Simulation summary

Cs2Ga2As2O, (110) film, about 8 Å thick (on the ordered crystal's own axes), with Tl for the outermost Cs by HSE06 -> calculated band gap 2.00 eV
Sc3NiC4 in Immm, (100) surface, 5.1 Å film by r2SCAN+rVV10 -> calculated band gap 0.00 eV; vs experimental value: bulk Sc3NiC4 (Immm): band gap 0 eV (a metal, no gap)
CrNi4 intermetallic in I4/m, #87 by PBEsol -> calculated band gap 0.00 eV
Ba2PtAl2 in R-3m, (11-20) surface, 6.4 Å film by HSE06 -> calculated band gap 0.00 eV
TiAl in R-3m, (0001) surface, 9.1 Å film by PBEsol -> calculated band gap 0.00 eV; vs experimental value: bulk TiAl (P4/mmm): band gap 0 eV (metallic, no gap)
Bi4Se3Te3 in Cm, #8 by r2SCAN50 -> calculated band gap 2.09 eV
Ni2InGa2 intermetallic, (10-10) film, thickness: approx. 11 Å, indexing: ordered cell, substitution: Zn for outermost Ga by HSE06 -> calculated band gap 0.00 eV
Cu2CdSiS2Te2 in Fmm2, (110) surface, 11.5 Å film by HSEsol -> calculated band gap 1.95 eV
dirhodium trisulfide (Rh2S3) in Pbcn, #60 by HISS -> calculated band gap 1.59 eV; vs experimental value: band gap 0.8 eV (orthorhombic, thermal gap)
Sr3Al2Ge4 (strontium aluminum germanide) in C2/m, #12 by sX-LDA -> calculated band gap 0.00 eV
BaScTe3 (barium scandium telluride) in C2/m, #12, (001) face, t_film = 8.1 Å by HISS+SOC -> calculated band gap 0.89 eV
V2Ru intermetallic, (0001) film, thickness ≈ 13 Å, indexed as {111} in the underlying cubic cell by HSE06 -> calculated band gap 0.00 eV
SrMgNiGa intermetallic in R3m, #160, (11-20) face, t_film = 4.2 Å by HSE12s -> calculated band gap 0.00 eV
AgGa3Al intermetallic in P6_3mc, #186, (10-10) face, t_film = 5.1 Å by PBEsol -> calculated band gap 0.00 eV
Fe2CoNi in R3m, (11-20) surface, 6.2 Å film by PBEsol -> calculated band gap 0.00 eV
SnGe3SSe3 in Pm, #6 by HSEsol -> calculated band gap 0.00 eV
RuIr2NiAl4 intermetallic in P4mm, #99, (110) face, t_film = 8.4 Å by r2SCAN -> calculated band gap 0.00 eV
ZrSSe in P2/m by vdW-DF -> calculated band gap 0.53 eV; vs experimental value: ZrSSe (alloy, P-3m1): band gap 1.32 eV (optical absorption)
Co3Ni2Si5 (cobalt nickel silicide) in P4/mmm, #123, (110) face, t_film = 5.9 Å by HSE06 -> calculated band gap 0.00 eV
La3Ga2Ge4 (lanthanum gallium germanide) in C2/m, #12, (010) face, t_film = 8.5 Å by PBEsol -> calculated band gap 0.00 eV
stannous sulfide (SnS) in I4/m, #87, (100) face, t_film = 16.6 Å by HSE06 -> calculated band gap 1.84 eV; vs experimental value: bulk SnS (Pnma): band gap 1.09 eV (300 K, indirect)
GaAl2C (gallium aluminum carbide) in P6_3/mmc, #194, (10-10) face, t_film = 5.3 Å by HSE06 -> calculated band gap 0.00 eV
purple plague (gold dialuminide) in Fm-3m, #225, (311) face, t_film = 5.4 Å by vdW-DF2 -> calculated band gap 0.00 eV; vs experimental value: bulk AuAl2 (Fm-3m): band gap 0 eV (a metal, no gap)
ScOsGe (scandium osmium germanide) in P-62m, #189, (10-10) face, t_film = 18.0 Å by HSEsol -> calculated band gap 0.00 eV
Mo2Pt4Ni3 in C2/m by r2SCAN -> calculated band gap 0.00 eV
lanthanum diarsenide (LaAs2) in P2_1/c, #14, (001) face, t_film = 20.3 Å by HISS+SOC -> calculated band gap 0.69 eV
ScBi2SbSe6 in Cm, #8, sheet, 2-layer-thick film by HISS -> calculated band gap 1.09 eV
PtAl3 intermetallic in Pnma, #62, (100) face, t_film = 10.2 Å by HSE12s -> calculated band gap 0.00 eV
KCaBiI6 (potassium calcium bismuth iodide) in P312, #149, (11-20) face, t_film = 7.9 Å by HSE06 -> calculated band gap 3.14 eV
Sc4ZrRh5 intermetallic in P4/mmm, #123, (110) face, t_film = 6.8 Å by PBEsol -> calculated band gap 0.00 eV
Mn2NiO8 (manganese nickel oxide) in P-3, #147, sheet, 1 ML by r2SCAN -> calculated band gap 1.13 eV
Mg5Ni intermetallic in P4/mmm, #123, (110) face, t_film = 8.8 Å by MVS -> calculated band gap 0.00 eV